| Crystal | Symmetry | Method | Atomic volume [Å³/atom] | measured |
|---|---|---|---|---|
| Sc2MgPt4Ga | No. 123 | r2SCAN | 16.3 | - |
| SnVS3 | No. 62 | r²SCAN+rVV10 | 20.1 | - |
| Heusler Pd2ZrAl | No. 225 | r2SCAN | 16.6 | - |
| MnAuSe4 | No. 10 | r2SCAN | 23.3 | - |
| Pd5SnTe | No. 123 | r2SCAN | 17.7 | - |
| Rb2InMoF6 | No. 225 | r²SCAN+U | 19.6 | - |
| La3GaO | No. 123 | r2SCAN | 24.4 | - |
| KOH·4H2O | No. 14 | r²SCAN+rVV10 | 8.7 | volume = 9.34 Å³/atom (diffraction) |
| CsNaPtSb2 | No. 63 | r²SCAN+rVV10 | 31.3 | - |
| Li3Ce3NpS8 | R-3m | r2SCAN | 23.9 | - |
| KMnPuBr6 | No. 163 | r²SCAN+U | 35.8 | - |
| HoErAc2O6 | No. 14 | r2SCAN | 15.7 | - |
| Ca2TaIr3 | No. 194 | r2SCAN | 18.6 | - |
| Heusler Ru2TiAl | - | r2SCAN | 13.9 | - |
| LaAg3Ti4O12 | Im-3 | r2SCAN | 11.2 | - |
| FeCuZn2 | R-3m | r2SCAN | 12.6 | - |
| YFe6Ge6 | No. 71 | r2SCAN | 14.3 | - |
| TiWNi6 | No. 187 | r2SCAN | 11.5 | - |
| Cu13Fe2Ge2S16 | No. 215 | r2SCAN | 17.5 | - |
| cubic strontium zirconate | No. 221 | r2SCAN | 14.3 | SrZrO3 (Pnma): volume = 13.79 Å³/atom (diffraction) |
| Y3Cu2 | No. 65 | r2SCAN | 24.2 | - |
| RhPtCuAl | No. 216 | r2SCAN | 13.3 | - |
| Na3Cu2SbO6 | No. 12 | r2SCAN | 11.3 | - |
| Sc3Rh2Ag | No. 123 | r2SCAN | 17.7 | - |